Simulation summary

In the lab, undoped AgGaO2 (β, cristobalite type) shows a band gap of 2.18 eV. PBE gives a N dopant on an O site in 2H-silver gallate (6.25% N doping) (remark: doubtful: the moment doesn't fit the electron count, so bands are partly filled on this k-mesh) a calculated widest gap near the Fermi level of 0.449 eV and a calculated gap between filled and empty levels of 0.000 eV.
When InGa3N4 (alloy, P63mc) is measured, the band gap is 2.55 eV (film, 105 nm, 295 K, optical transmission). HSE03 gives a neutral N vacancy (site 1 of 4) in InGa3N4 [P3m1] (32-atom cell) a calculated widest gap near the Fermi level of 1.875 eV, a calculated gap between filled and empty levels of 0.000 eV, a net spin moment of the cell of 1 μB and a largest spin moment on one atom of 0.103 μB.
rev-vdW-DF2 predicts that neutral interstitial H in NiPO₃ [#12] (supercell size: 30 atoms) (remark: not the ground state) has a calculated widest gap near the Fermi level of 0.327 eV and a calculated gap between filled and empty levels of 0.000 eV.
PBEsol gives a N dopant on an O site (site 2 of 3) in NaLaZr₂O₆ [#44] (substituted fraction x = 1/18) a calculated widest gap near the Fermi level of 2.355 eV and a calculated gap between filled and empty levels of 0.525 eV.
LDA gives Al5GaAs2Sb4 [C2] a calculated widest gap near the Fermi level of 0.784 eV and a calculated gap between filled and empty levels of 0.784 eV.
Experiment gives Mg0.5Zn0.5O (alloy) a band gap of 4.5 eV (film). HSE06+D3(BJ)-ATM gives ordered Mg₀.₅Zn₀.₅O [#156] a calculated widest gap near the Fermi level of 4.135 eV and a calculated gap between filled and empty levels of 4.135 eV.
r2SCAN predicts that ordered In₀.₂₅Al₀.₇₅N [#6] has a calculated widest gap near the Fermi level of 2.479 eV and a calculated gap between filled and empty levels of 2.479 eV.
PBE+D3 gives Al₆PAs₅ [#156] a calculated widest gap near the Fermi level of 1.386 eV and a calculated gap between filled and empty levels of 1.386 eV.
PBE0@PBE gives neutral S on the Ge site in MgGeCS [#25] (supercell size: 32 atoms) a calculated widest gap near the Fermi level of 1.827 eV and a calculated gap between filled and empty levels of 1.827 eV.
r2SCAN predicts that ordered AlP₀.₇₅Sb₀.₂₅ [#1] has a calculated widest gap near the Fermi level of 1.022 eV and a calculated gap between filled and empty levels of 1.022 eV.
HSE06@PBE gives SrHfC₃N₆ [#146] a calculated widest gap near the Fermi level of 4.975 eV and a calculated gap between filled and empty levels of 4.975 eV.
Experiment gives Si0.5Ge0.5 (alloy, amorphous) an optical gap of 1.43 eV (film, hydrogenated a-Si,Ge:H, about 50 at.% Ge, magnetron sputtered, Tauc plot). rev-vdW-DF2 predicts that a P dopant on a Si site in ordered Si₀.₅Ge₀.₅ [#51] (substituted fraction x = 1/16) has a calculated widest gap near the Fermi level of 0.376 eV and a calculated gap between filled and empty levels of 0.000 eV.
HSE06@PBE gives neutral Sn on the Si site (next to 4 Si) in ordered Sn₀.₂₅Si₀.₇₅ [#115] (supercell size: 32 atoms) a calculated widest gap near the Fermi level of 0.766 eV and a calculated gap between filled and empty levels of 0.766 eV.
r2SCAN gives CrF3 [R-3c] a calculated widest gap near the Fermi level of 2.255 eV and a calculated gap between filled and empty levels of 2.255 eV.
PBEsol0 gives N substituting for O in BaSrMgTeO6 [F-43m] (16.7% N) (remark: doubtful) a calculated widest gap near the Fermi level of 1.652 eV.
HSE06@PBE predicts that GeSi3O8 [Immm] has a calculated widest gap near the Fermi level of 5.505 eV and a calculated gap between filled and empty levels of 5.505 eV.
PBEsol gives ordered Hf₀.₅Zr₀.₅O₂ [#115] a calculated widest gap near the Fermi level of 4.234 eV and a calculated gap between filled and empty levels of 4.234 eV.
HSEsol gives a neutral S vacancy defect (next to 3 Cd and 1 Zn) in ordered Cd₀.₅Zn₀.₅S [#156] (supercell size: 36 atoms) a calculated widest gap near the Fermi level of 2.775 eV and a calculated gap between filled and empty levels of 2.775 eV.
HSE06 gives the neutral S self-interstitial in Pb₃SSe₂ [#71] (supercell size: 30 atoms) a calculated widest gap near the Fermi level of 0.985 eV and a calculated gap between filled and empty levels of 0.985 eV.
HSE06 gives TaVO₅ [#62] a calculated widest gap near the Fermi level of 3.487 eV and a calculated gap between filled and empty levels of 3.487 eV.
r2SCAN+D3(BJ)-ATM gives LaScTa₂O₈ [#8] a calculated widest gap near the Fermi level of 3.894 eV and a calculated gap between filled and empty levels of 3.894 eV.
PBE predicts that a Ge dopant on a P site in sodium tetraselenophosphate [#114] (substituted fraction x = 1/4) has a calculated widest gap near the Fermi level of 1.185 eV and a calculated gap between filled and empty levels of 0.000 eV.
HSE06 gives ordered In₀.₂₅Ga₀.₇₅S [#156] a calculated widest gap near the Fermi level of 2.201 eV and a calculated gap between filled and empty levels of 2.201 eV.
Measurements on Ga0.2Al0.8Sb (alloy, F-43m) find a band gap of 1.49 eV (300 K, cast ingot, p-type 8.6e17 to 2.8e18 cm-3, optical). PBE predicts that ordered Ga₀.₂Al₀.₈Sb [#8] has a calculated widest gap near the Fermi level of 1.015 eV and a calculated gap between filled and empty levels of 1.015 eV.